Calculated properties

compound, space group, system, method, remark, result, lab value
wurtzite GaN, P63mc, -1.5% biaxial strain in the (0001) plane, PET-OMat-S+D3(BJ) (machine-learned potential), -, strain energy Es 6.861 meV atom⁻¹; average in-plane stress (tensile positive) -6.551 GPa, -
1T-HfSe2, P-3m1, +0.75% shear strain between [11-20] and [0001], r2SCAN+rVV10, -, strain energy Es 0.049 meV atom⁻¹; stress in shear 0.090 GPa, -
GeSi2C3, #186, under biaxial strain of -0.8% in the (11-20) plane, GFN1-xTB (tight binding), -, directionally averaged hole effective mass (harmonic mean) 1.128 mₑ; strain energy Es 1.977 meV atom⁻¹; average in-plane stress (tensile positive) -3.441 GPa, -
GeSi2N4, Pm, -, GFN1-xTB (tight binding), doubtful, effective mass of electrons 1.32 mₑ, -
CsKPdBr4, #47, [100]–[010] shear strain: +6.75%, PET-OMat-S (machine-learned potential), -, strain energy Es 2.016 meV atom⁻¹; stress in shear 0.235 GPa, -
scheelite-type NaO4I, -, -, GW (G0W0@PBE), -, calculated Eg 4.23 eV, -
CdHgS2, P3m1, -0.75% biaxial strain in the (0001) plane, PET-OMAD-S (machine-learned potential), -, strain energy Es 0.833 meV atom⁻¹; average in-plane stress (tensile positive) -0.714 GPa, -
rock-salt CaTe, Fm-3m, -, GW (G0W0@PBE), -, calculated Eg 2.81 eV, optical gap = 4.1 eV
Zr3Si3N8, #146, -, PBE, -, directionally averaged hole effective mass (harmonic mean) 1.972 mₑ, -
SnSeTe, -, "free-standing 2D crystal, lattice fixed to that of MoSeTe", r2SCAN, doubtful, vacuum work function 5.74 eV, -
ZrMoN2, #187, under 10 GPa, PBEsol, -, lattice parameter a 2.948 Å; c-axis lattice parameter 5.507 Å; theoretical density 8.623 g/cc; average nearest-neighbour interatomic distance 2.156 Å; smallest first-neighbour distance of molybdenum 2.122 Å; first-shell Mo bond distance (max.) 2.122 Å, -
TiN, -, -, PBEsol, -, atomic volume 9.3 Å^3/atom, volume = 9.49 Å³/atom (diffraction)
anhydrite II (CaSO4), -, under biaxial strain of -1.5% in the (010) plane, LDA, -, atomic volume 11.9 Å^3/atom, unstrained CaSO4 (Cmcm): volume = 12.72 Å³/atom (diffraction)
NbMoReWS8, #25, -, r2SCAN+D3(BJ), -, lattice parameter a 3.237 Å; lattice parameter b 11.97 Å; c-axis lattice parameter 5.548 Å; theoretical density 6.300 g/cc; average nearest-neighbour interatomic distance 2.402 Å, -
WTi2VO8, #47, -, PW91, -, atomic volume 10.8 Å^3/atom, -
VFe5Sn2Ge2, #8, -, PBE, -, theoretical density 7.832 g/cc; average nearest-neighbour interatomic distance 2.546 Å; lattice parameter a 9.017 Å; lattice parameter b 5.211 Å; c-axis lattice parameter 7.051 Å; conventional unit-cell parameter β 114.2 °, -
Mo3ReS8, -, "free-standing 2D crystal, strained +1% along both in-plane axes", GFN1-xTB (tight binding), -, "near-Fermi-level density of states (DOS, window half-width ≈ 0.2 eV) 0.288 states/eV per atom; strain energy Es 1.942 meV atom⁻¹; mean in-plane stress (σxx + σyy)/2 (negative in compression) 1.009 N/m", -
Ba3GeS4, #221, -, PBEsol, -, directionally averaged hole effective mass (harmonic mean) 0.542 mₑ; Hill-averaged shear modulus GH 25.76 GPa; Young's modulus E in the Hill approximation 65.81 GPa; stiffness matrix element C11 114.2 GPa; stiffness matrix element C12 16.89 GPa, -
Ni3AuIn2, #164, -, PBE, -, c-axis resistivity–mean free path product 11.24 10⁻¹⁶ Ω m², -
MgZn2S2Se, P3m1, -, GW (G0W0@PBE), -, calculated Eg 2.58 eV, -
HfZrSnO6, P3m1, at 10 GPa, PBE, -, volumetric strain -4.080 %, -
zinc-blende ZnS, F-43m, -1.6% uniaxial strain along [001], PET-OMAD-S (machine-learned potential), -, lowest optical-branch frequency at the BZ center (negative for an imaginary mode) 277.9 cm^-1, -
Y2ScInN4, #166, -, PBE, -, formation enthalpy -1.29 eV/atom, -
CdNiO2, #166, -, PBEsol, -, net magnetization 0.50 μB per atom, -
rock-salt InN, Fm-3m, +1.5% uniaxial strain along [001], SCAN, -, atomic volume 12.6 Å^3/atom, unstrained InN (P63mc): volume = 15.39 Å³/atom (diffraction)
cubic perovskite BaTiO3, -, under biaxial strain of -0.8% in the (001) plane, r2SCANh, -, calculated Eg 2.96 eV, "unstrained BaTiO3 (Pm-3m): band gap = 3.41 eV (thermal gap from high-temperature equilibrium conductivity (above 600 C), conductivity minimum vs PO2)"
Sn2SSe, #31, under 6 GPa, r2SCAN+rVV10, without LO-TO splitting, highest Γ-point phonon frequency 271 cm^-1, -
HfTi4Se10, #164, under biaxial strain of -2.4% in the (0001) plane, optB88-vdW, -, atomic volume 22.4 Å^3/atom, -
Ba2LaSbO6, #148, -, PBE, -, atomic volume 16.8 Å^3/atom, -
YGaO3, #12, -, PBEsol, -, calculated minimum direct band gap 2.781 eV, -
ZrTiSi2O8, #1, -, r2SCAN0, -, calculated Eg 6.95 eV, -
Hf2Ag, #139, -, PBEsol, -, ρ0λ within the basal plane 19.31 10⁻¹⁶ Ω m²; c-axis resistivity–mean free path product 17.59 10⁻¹⁶ Ω m², -